DFT results

- zinc-blende SeZn in F-43m: PBE+D3(BJ) average volume per atom 22.7 Å³ per atom; vs lab value: volume 22.76 Å³/atom (diffraction)